Computed values

ScPt2Al (Fm-3m) by PET-OMAD-S (machine-learned potential) → mean atomic volume 15.7 Å^3/atom
TlLiNaPO4 (No. 82) by PBEsol → mean atomic volume 13.1 Å^3/atom
rock-salt CdO, +1.5% uniaxial strain along [001] by PBEsol → mean atomic volume 13.1 Å^3/atom; vs measured: unstrained CdO (Fm-3m): volume 12.94 Å³/atom (diffraction)
IrGe4 (No. 152), -1% uniaxial strain along [11-20] by SevenNet-l3i5 (machine-learned potential) → mean atomic volume 18.0 Å^3/atom
Ti4WC5 (No. 160) by PET-OMAD-S (machine-learned potential) → mean atomic volume 11.4 Å^3/atom
RhCo5Ni4 (P3m1), -1.5% biaxial strain in the (0001) plane by PBEsol → mean atomic volume 10.6 Å^3/atom
CdMg4Te5 (No. 156) by PBEsol → mean atomic volume 33.6 Å^3/atom
1T-Lu2CCl2 (No. 164) by rVV10 → mean atomic volume 20.5 Å^3/atom
Zn4AuHf (No. 191), -1.6% uniaxial strain along [0001] by PBEsol → mean atomic volume 15.3 Å^3/atom
TiNb2SiC4 (No. 156) by MACE-MPA-0 (machine-learned potential) → mean atomic volume 13.0 Å^3/atom
AlIn8 (No. 139) by r2SCAN → mean atomic volume 25.3 Å^3/atom
Sb2MoO6 (No. 41) by PBEsol (remark: doubtful) → mean atomic volume 13.8 Å^3/atom; vs measured: Sb2MoO6 (P-1): volume 14.04 Å³/atom (diffraction)